DFT results

| formula | space group | case | method | remark | theoretical band gap [eV] | experiment |
|---|---|---|---|---|---|---|
| monoclinic indium gallium aluminum oxide (InGaAl2O6) | Cm | - | DD-r²SCANH with spin-orbit coupling | - | 6.1 | - |
| monoclinic Ba7ZrTa8O16N8 | Pm | - | r2SCAN | - | 0.0 | - |
| tetragonal Y2Hf2O5Se2 | I4/mmm | - | HSE06 | - | 3.0 | - |
| hexagonal Er-Mn-Bi compound Er6MnBi2 | P-62m | - | r2SCAN | 4f levels left out | 0.0 | - |
| monoclinic lutetium zirconium oxide (Lu2Zr2O7) | C2/m | - | HSE06 | - | 5.8 | - |
| Mg2Ga2Se5 | P-3m1 | - | DD-r²SCANH with spin-orbit coupling | - | 1.7 | - |
| tetragonal RhBe16Sn7Ge8As32 | P-4 | - | HSE06 | - | 0.0 | - |
| tetragonal silver magnesium aluminum selenide (AgMg2AlSe4) | I-42m | - | HSE06 | - | 2.8 | - |
| tetragonal rubidium copper antimonide (RbCu2Sb2) | I4/mmm | - | r²SCAN+rVV10 | - | 0.0 | - |
| double perovskite lanthanum nickel manganese oxide | P2_1/c | - | HSE06 | - | 2.9 | optical gap 1.42 eV (assuming direct allowed transitions, at an unstated temperature, from a Tauc plot of absorption, on a polycrystal) |
| monoclinic Cd2TeCl3 | P2_1/c | - | HSE06 | - | 3.1 | - |
| monoclinic gadolinium copper sulfide (GdCuS2) | P2_1/c | - | HSE06 | - | 2.3 | - |
| rhombohedral Ge2Se3 | R-3m | - | r²SCAN+rVV10 | - | 0.0 | Ge2Se3 (amorphous): optical gap 1.8 eV |
| ZnScCrS4 | Imma | - | HSE06 | - | 2.0 | - |
| cubic strontium tin oxide | - | - | r2SCAN | - | 2.2 | SrSnO3 (Pnma): band gap 4.1 eV |
| zircon-type ScVO4 | I41/amd | - | an optimally tuned hybrid | - | 4.6 | optical gap 3.49 eV (77 K, lowest band of the luminescence excitation spectrum) |
| monoclinic strontium monoaluminate | P2_1/c | - | HSE06 | - | 6.2 | SrAl2O4 (P21): optical gap 6.5 eV (onset of fundamental absorption in VUV spectra) |
| Cd2Nb2O7 | Fd-3m | - | r²SCAN+rVV10 | - | 2.5 | - |
| cubic magnesium zinc selenide (MgZn3Se4) | P-43m | - | evGW0 | - | 3.2 | - |
| trigonal calcium silver magnesium selenide (Ca7Ag16MgSe16) | P-3m1 | - | r²SCANh | - | 1.4 | - |
| rhombohedral zirconium chloronitride | R-3m | - | HSE06 | - | 2.7 | band gap 2.5 eV |
| triclinic LiGeTe2 | P-1 | start: r²SCAN | GW (G0W0 from r²SCAN) | - | 1.3 | - |
| scheelite-type yttrium vanadate | - | - | DD-RSH-CAM with spin-orbit coupling | - | 5.7 | YVO4 (zircon, I41/amd): band gap 3.8 eV (single crystal, optical absorption and reflectance) |
| brookite TiO2 | Pbca | - | r²SCAN+rVV10 | - | 2.7 | band gap 3.0 eV (brookite) |
| trigonal Mg2Ga2Se2S3 | P-3m1 | start: r²SCAN | GW (G0W0 from r²SCAN) | - | 3.1 | - |
| hexagonal Ta-Ru compound TaRu3 | P6_3/mmc | - | r2SCAN | - | 0.0 | - |
| tetragonal Ag6SiO4(SeO4) | I4_1/amd | - | r2SCAN | - | 0.0 | - |
| orthorhombic samarium scandium oxide | Pnma | - | HSE06 | 4f levels left out | 6.2 | SmScO3 (Pnma): band gap 5.55 eV (film, ellipsometry) |
| tetragonal silver zinc indium sulfide (AgZn2InS4) | I-42m | - | DD-r²SCANH with spin-orbit coupling | - | 2.6 | Ag0.5In0.5ZnS2 (alloy): optical gap 1.95 eV (solid solution of ZnS and AgInS2) |
| CsHgSbSe3 | Cmc21 | no spin | HSEsol | - | 1.6 | CsHgSbSe3 (Cmcm): band gap 1.6 eV (powder, diffuse reflectance) |
| hexagonal Pb6GeO8 | P6_3mc | - | DD-RSH-CAM with spin-orbit coupling | - | 4.1 | - |
| CuHg2Te3 | Imm2 | - | r²SCAN+rVV10 | - | 0.0 | - |